Crystal & Space group & System & Theory & Remark & Result & observed \\
\hline
AuHg3SO & Pmm2 & - & PBE+D3(BJ) & - & average nearest-neighbor distance around S (CN = 2) 2.355 angstrom & - \\
AlIn3N4 & P-43m & - & hybrid DFT (HSE06) & - & theoretical maximum gap around the Fermi energy 1.539 eV; theoretical electronic gap between occupied and empty levels 1.539 eV & - \\
WHfS2Te2 & P-6m2, hexagonal & - & PBE+D3(BJ) & - & density of states within about 0.4 eV of the Fermi energy 0.409 states/eV per atom & - \\
rutile VO2 & P42/mnm & In substituting for V, 1 in 8 & LAK & doubtful: it includes the strain energy of another functional's geometry & substitution energy E_sub 2.98 eV & - \\
YInAlN3 & P3m1 & neutral Al vacancy, 24-atom cell, from the pure elements & PET-OMat-S (machine-learned potential) & - & formation energy E_f 6.50 eV & - \\
MgZnAl4O8 & F-43m, cubic & - & DFT-PBE & doubtful & harmonic mean of the directional hole effective masses 1.091 m_e & - \\
AuInSn2 & P-6m2, hexagonal & zinc on the gold site, 12.5% Zn substitution & DFT-PBEsol & - & density of states within about 0.4 eV of the Fermi energy 0.448 states/eV per atom & - \\
Pt2Ga3 & P-3m1 & - & PET-MAD-S 1.6 (machine-learned potential) & - & volume 16.4 Å³/atom & volume = 15.95 Å³/atom (diffraction) \\
c-boron nitride & - & (110) face, film 5.1 angstroms in thickness & SevenNet-0 (machine-learned potential) & - & surface energy per unit area 2.33 J m⁻² & - \\
β-tin & - & (101) face, film 11.3 angstroms in thickness & DFT-PBE & - & surface energy per unit area 0.38 J m⁻² & Sn (I41/amd): mean surface energy = 0.68 J/m² (polycrystal) \\
Li4CaMgSi2 & R3m, rhombohedral & - & DFT-PBE & - & density of states within about 0.2 eV of the Fermi energy 0.165 states/eV per atom & - \\
zinc-blende cadmium selenide & - & (110) face, film 11.0 angstroms in thickness & WC & doubtful: it includes the strain energy of another functional's geometry & surface energy per unit area 0.39 J m⁻² & - \\
Cu3Sn & P63/mmc, hexagonal & (0001) face, film 6.4 angstroms in thickness & DFT (r2SCAN) & doubtful & density of states within about 0.2 eV of the Fermi energy 0.386 states/eV per atom & - \\
Cu3SbSe4 & Fmm2 & - & DFT (r2SCAN) & - & volume 22.7 Å³/atom & Cu3SbSe4 (I-42m): volume = 22.59 Å³/atom (diffraction) \\
NbVO5 & Cm & Sn substituting for Nb, 1 in 4 & DFT (LDA) & - & theoretical electronic gap between occupied and empty levels 0.000 eV & - \\
β-silicon nitride & - & (0001) face, film 5.8 angstroms in thickness & HSE06@PBE & - & theoretical E_g (direct) 3.752 eV & bulk Si3N4 (cubic spinel, Fd-3m): band gap = 4.8 eV (powder, soft X-ray absorption and emission spectroscopy) \\